Computed values

1. orthorhombic perovskite SmScO₃: the Hubbard-I limit (on PBEsol, with multiplets scaled to measurement) valence of the f ion in the Hubbard-I limit 3, energy to transfer an electron from the valence band to the f shell (Hubbard-I) 4.3 eV
2. calcium europium nitride (CaEuN₂) (space group C2/m): the Hubbard-I limit (on PBEsol, with multiplets scaled to measurement) valence of the f ion in the Hubbard-I limit 3, energy to transfer an electron from the valence band to the f shell (Hubbard-I) 1.0 eV
3. samarium gallium oxide (Sm₃GaO₆) (space group Cmc2₁): the Hubbard-I limit (on PBEsol, with multiplets scaled to measurement) valence of the f ion in the Hubbard-I limit 3, energy to transfer an electron from the valence band to the f shell (Hubbard-I) 4.5 eV